At the DFT (PBEsol) level, cubic K₂UZrO₆ in Fm3̄m shows an atomic volume of 14.6 Å³/atom. According to r2SCAN+rVV10, 6R-PbI₂ has an atomic volume of 42.6 Å³/atom. Measurements on it find a volume of 41.84 Å³/atom (diffraction).